RPBE run on PdCd (P4/mmm, No. 123), (101) face (remark: on (101), next to Cd and Pd) finished: E_ads(dissociated H₂, adjacent fragments, RPBE) = 0.59 eV
DFT-r2SCAN run on HfSnO₄ (P2/c, No. 13), (010) face finished: E_surf = 1.47 J/m2
DFT-PBEsol run on ordered CuSe₀.₅S₀.₅ (I-42d, No. 122) finished: shear modulus μ = 13 GPa, Young's modulus (Y) = 36 GPa
DFT-r2SCAN run on Cs₃PbLa₄Ta₅O₂₁ (P1, No. 1) finished: total magnetic moment per atom = 0.00 μB/atom
DFT-r2SCAN run on ZrZnSi (Pnma, No. 62) finished: shear modulus μ = 86 GPa, Young's modulus (Y) = 212 GPa
DFT-r2SCAN run on Hf12Re5Os4Au5 (P4/mmm), (001) surface finished: r2SCAN-calculated energy of nondissociative adsorption of H₂O = -0.29 eV
r2SCAN+rVV10 run on RaIn2Te4 (I422) finished: D_calc = 5.89 g/cm3, E_coh per atom = 3.35 eV atom⁻¹
band alignment in G0W0 (on r2SCAN's bands) run on Mg5Zn7O12 (Pm), (001) surface (remark: about 0.5 eV less on a face of like energy) finished: ionization energy (G0W0) = 8.17 eV, depth of the G0W0 conduction band minimum below the vacuum level at the most stable surface = 3.75 eV
DFT-r2SCAN run on ZnAl₂SiN₄ (Pmn2₁, No. 31), (230) face finished: E_surf = 2.23 J/m2
DFT-r2SCAN run on Nd₂O₂S (P-3m1, No. 164) finished: hole self-trapping energy = 0.01 eV, hole polaron level above the VBM = 0.64 eV
HSE06 with spin-orbit coupling where it matters, over all directions run on Si₂O₃Cl₂ (I-42d, No. 122) finished: electron effective mass m* = 0.52 m0
DFT-r2SCAN run on Zr₉SiAs₈ (R-3, No. 148), (11-26) face finished: E_surf = 0.77 J/m2
r2SCAN+U run on Rb₂CoTe₃O₁₂ (Pmna, No. 53) finished: average volume per atom = 13.8 Å³ per atom
DFT-r2SCAN run on Li₃Y₇Ge₂S₈ (P-1, No. 2), (001) face finished: E_surf = 0.57 J/m2
DFT-r2SCAN run on CdZn₂F₆ (Pbcn, No. 60), (111) face finished: E_surf = 0.62 J/m2
the RPA on parting layers (on PBEsol's orbitals, with r2SCAN+D4's spacing and relaxation) run on GaSiSe (P6₃mc, No. 186) finished: ACFDT-RPA exfoliation energy E_exf = 13.7 meV/Å^2
r2SCAN+rVV10 run on Cs₃B₃Te₂Se₄ (C2/c, No. 15) finished: D_calc = 4.52 g/cm3, ΔE vs. competing phases = 130 meV per atom, E_coh per atom = 3.74 eV atom⁻¹
DFT-r2SCAN run on Ca₈In₂O₁₁ (Cmcm, No. 63) finished: total magnetic moment per atom = 0.00 μB/atom
DFT-r2SCAN run on Li6Zr2O7 (C2/c) finished: incompressibility = 117 GPa
DFT-r2SCAN run on Hf₄GaGe (I422, No. 97), (321) face finished: E_surf = 2.25 J/m2
DFT-r2SCAN run on CoMnTe₂ (P-3m1, No. 164) finished: formation energy from the elements = -0.26 eV atom⁻¹
r2SCANh run on ordered Hg₀.₃₁₂₅Cd₀.₆₈₇₅P₂ (P1, No. 1) finished: calculated smallest direct gap = 1.10 eV, calculated Eg^SOC = 1.10 eV, D_calc = 4.80 g/cm3, ΔE vs. competing phases = 14 meV per atom
DFT-r2SCAN run on LaY(BO₃)₂ (Pmn2₁, No. 31), (121) face finished: E_surf = 0.91 J/m2
RPBE run on Pt2ZnAl (I4/mmm), (112) surface finished: Ead of O using RPBE = 0.44 eV, RPBE-calculated adsorption energy E_ads for CO = -0.68 eV, RPBE-calculated ΔE_ads(O) − ΔE_ads(CO) = 1.12 eV
DFT-r2SCAN run on CuNiSc₄S₈ (F-43m, No. 216) finished: shear modulus μ = 25 GPa, Young's modulus (Y) = 67 GPa
DD-RSH-CAM with spin-orbit coupling run on ordered Cd₀.₇₅Zn₀.₂₅O (R-3m, No. 166) finished: calculated E_gap = 1.82 eV; vs measured: Cd0.75Zn0.25O (alloy, Fm-3m): optical gap 2.8 eV
DD-RSH-CAM with spin-orbit coupling run on Ag₂CuPO₄ (P1, No. 1) finished: offset of the lowest direct gap above the band gap calculated with DD-RSH-CAM = 0.54 eV
DFT-r2SCAN run on CuZn7Ge8N16 (P1) finished: shear modulus μ = 89 GPa, Young's modulus (Y) = 229 GPa
r2SCAN+rVV10 run on TaO(BO₃) (Imma, No. 74), (100) face finished: E_surf = 0.71 J/m2
DFT-HSE06 run on Mg₂TiO₄ (Pnma, No. 62) finished: formation energy from the elements = -2.95 eV atom⁻¹; vs measured: Mg2TiO4 (Fd-3m): formation enthalpy -2164 kJ/mol (298 K)
DFT-r2SCAN run on Ba₈BiZn₄W₃O₂₄ (Pm-3m, No. 221) finished: D_calc = 7.61 g/cm3, ΔE vs. competing phases = 18 meV per atom, E_coh per atom = 5.40 eV atom⁻¹, electronic density of states at the Fermi level N(EF) = 0.35 per eV per atom
r2SCAN+U run on TiGe2V2O10 (P42/mnm) finished: incompressibility = 254 GPa